{"formula": "aluminum indium nitride (Al5InN6)", "sg": "P31m, no. 157", "case": "+3% biaxial strain in the (0001) plane, other dimensions held", "xc": "PBE", "remark": "without LO-TO splitting", "highest zone-center phonon [cm-1]": 682}
{"formula": "magnesium telluride (MgTe3)", "sg": "P-421m, no. 113", "xc": "PBEsol", "remark": "without LO-TO splitting", "highest zone-center phonon [cm-1]": 235}
{"formula": "intermetallic Ag3Cu4Al3", "sg": "P3m1, no. 156", "xc": "PET-MAD-S 1.6 (machine-learned potential)", "remark": "without LO-TO splitting", "highest zone-center phonon [cm-1]": 317}
{"formula": "strontium lead titanium oxide (SrPbTi2O6)", "sg": "P4/mmm, no. 123", "case": "+0.75% biaxial strain in the (001) plane", "xc": "PBEsol", "remark": "without LO-TO splitting", "highest zone-center phonon [cm-1]": 734}
{"formula": "Ga2AlAs2Sb", "sg": "Imm2, no. 44", "case": "-1.5% uniaxial strain along [100]", "xc": "PET-OMAD-S (machine-learned potential)", "remark": "without LO-TO splitting", "highest zone-center phonon [cm-1]": 354}
{"formula": "hcp Sc", "experiment": "highest zone-centre phonon = 230.5 cm⁻¹ (inelastic neutron scattering)", "xc": "MACE-MPA-0 (machine-learned potential)", "remark": "without LO-TO splitting", "highest zone-center phonon [cm-1]": 224}
{"formula": "MgGeN2", "sg": "R3m", "xc": "r2SCAN", "remark": "without LO-TO splitting", "highest zone-center phonon [cm-1]": 841}
{"formula": "cadmium oxide (CdO)", "sg": "F-43m, no. 216", "case": "+1.5% biaxial strain in the (001) plane", "experiment": "unstrained CdO (rocksalt, Fm-3m): highest zone-centre phonon = 262 cm⁻¹ (infrared measurements)", "xc": "WC", "remark": "without LO-TO splitting", "highest zone-center phonon [cm-1]": 342}
{"formula": "scandium niobium oxide (ScNbO4)", "sg": "P-4m2, no. 115", "xc": "r2SCAN+D3(BJ)-ATM", "remark": "without LO-TO splitting", "highest zone-center phonon [cm-1]": 670}
{"formula": "NaLiCu2Se2", "sg": "P4mm", "case": "-3% uniaxial strain along [001]", "xc": "PBEsol", "remark": "without LO-TO splitting", "highest zone-center phonon [cm-1]": 224}
{"formula": "Ti5HfCN5", "sg": "P3m1, no. 156", "xc": "GFN1-xTB (tight binding)", "remark": "without LO-TO splitting", "highest zone-center phonon [cm-1]": 580}
{"formula": "ZrPCl", "sg": "P3m1, no. 156", "case": "+2.4% biaxial strain in the (0001) plane, other dimensions held", "xc": "LDA", "remark": "without LO-TO splitting", "highest zone-center phonon [cm-1]": 345}